Simulation summary

| crystal | space group | system | theory | remark | result | experiment |
|---|---|---|---|---|---|---|
| monoclinic ordered In0.4Ga0.2Al0.4As0.2Sb0.8 | C2 | - | DFT (PBEsol) | - | atomic volume 29.7 Å3/atom | - |
| scheelite thorium orthogermanate | - | (001) slab, film 14.3 angstroms in thickness | DFT (PBEsol) | - | surface energy 1.01 J/m^2 | - |
| orthorhombic ordered PtGe0.5Si0.5 | Pmc2_1 | (010) slab, film 12.0 angstroms in thickness | rev-vdW-DF2 | - | surface energy 1.89 J/m^2 | - |
| rhombohedral ordered Cd0.5Mg0.5O | R-3m | - | r2SCAN meta-GGA | - | atomic volume 11.2 Å3/atom | - |
| trigonal Co1 Ni2 Si6 | P-3m1 | neutral cobalt antisite on the silicon site (next to 3 Co, 1 Ni and 6 Si), relative to the pure elements, supercell of 36 atoms | DFT (PBEsol) | doubtful | formation energy E_f 1.14 eV | - |
| BaTe2 | I4/mcm | neutral Ba vacancy, 24-atom cell, Ba-rich | rSCAN | doubtful: it includes the strain energy of another functional's geometry | formation energy E_f 5.03 eV | - |
| tetragonal O4 Ti1 W1 | P-42_1m | (100) slab, film 9.6 angstroms in thickness | DFT (PBE) | - | Fermi-level density of states 0.367 states/eV per atom | - |
| tetragonal Fe2 Pd1 Pt1 | I4/mmm | (100) slab, film 7.6 angstroms in thickness | PET-OMat-S (machine-learned potential) | - | surface energy 2.01 J/m^2 | - |
| Hf1 Se6 V1 Zr1 | - | atomically thin sheet | DFT (PBE) | - | magnetic moment per atom 0.13 μ_B/atom | - |
| trigonal As1 Ga3 N2 | P3m1 | nitrogen-site silicon (site 1 of 2), 1 of 8 replaced | LAK | - | mean density of states in a window of roughly ±0.4 eV centred on EF 0.080 states/eV per atom | - |
| trigonal C1 Hf1 N2 Zr2 | P-3m1 | neutral carbon-site vacancy, relative to the pure elements, supercell of 24 atoms | DFT (PBEsol) | - | formation energy E_f 1.66 eV | - |
| HfTa4C5 | R-3m | Ti substituting for Hf, 1 in 4 | DFT (PBEsol) | - | mean density of states in a window of roughly ±0.4 eV centred on EF 0.289 states/eV per atom | - |
| hexagonal TaSe2 (tantalum(IV) selenide) | P6_3/mmc | - | PBE+D3(BJ) | - | atomic volume 21.5 Å3/atom | volume 21.58 Å³/atom (diffraction) |
| monoclinic Pd2 Pt1 Si4 Ti1 | Pm | neutral silicon antisite on the palladium site (11-fold site), relative to the pure elements, supercell of 32 atoms | DFT (PBE) | doubtful: it includes the strain energy of another functional's geometry | formation energy E_f 1.33 eV | - |
| orthorhombic Al1 B2 N2 P1 | Imm2 | (100) slab, film 5.3 angstroms in thickness | DFT (PBEsol) | - | E_vac − E_CBM 4.16 eV | - |
| HgSbS2Cl | Pnma | - | DFT (PBE) | - | conduction-band effective mass 0.30 mₑ | - |
| HfTi4N5 | R-3m | Zr substituting for Hf, 1 in 4 | r2SCAN meta-GGA | - | mean density of states in a window of roughly ±0.4 eV centred on EF 0.388 states/eV per atom | - |
| orthorhombic Nb1 O5 Ta1 | Pmm2 | neutral niobium-site vacancy, 28 atoms/cell | DFT (PBE) | - | mean radial shift ⟨Δr⟩ of the defect's first neighbours (negative if inward) -0.133 angstrom; maximum displacement of a host atom from its unrelaxed position 1.294 angstrom | - |
| tetragonal ordered Ge0.75Sn0.25 | P-4m2 | - | r2SCAN meta-GGA | - | mean density of states in a window of roughly ±0.4 eV centred on EF 0.049 states/eV per atom | - |
| monoclinic ordered RuGe0.5Si0.5 | P2_1 | (100) slab, film 4.8 angstroms in thickness | DFT (PBE) | - | electron work function 4.53 eV | - |
| Mo2CoS4 | C2/m | - | RPBE | - | mean density of states in a window of roughly ±0.2 eV centred on EF 0.519 states/eV per atom | - |
| TaW2MoSe8 | P3m1 | Bi substituting for W (site 2 of 2), 12.5% Bi | PBE+D3(BJ) | - | a-axis length 3.364 angstrom; c-axis lattice parameter 25.31 angstrom; avg. dopant–NN distance (6 neighbors) 2.764 angstrom; relative change in volume per atom 2.343 % | - |
| HfNI | R-3m | sheet, 2 layers | SevenNet-0+D3(BJ) (machine-learned potential) | - | cleavage energy Ecl 0.34 J/m^2 | - |
| orthorhombic GeO2 (germanium oxide) | Cmmm | germanium-site boron (site 2 of 2), 25% B-doped, under +0.75% (110) epitaxial strain | DFT (PBEsol) | doubtful: the moment doesn't fit the electron count, so bands are partly filled on this k-mesh | calculated widest band gap in the vicinity of the Fermi level 1.237 eV; calculated highest occupied to lowest unoccupied eigenvalue gap 0.000 eV | undoped GeO2 (rutile, P42/mnm): optical gap 5.35 eV (direct-allowed transition) |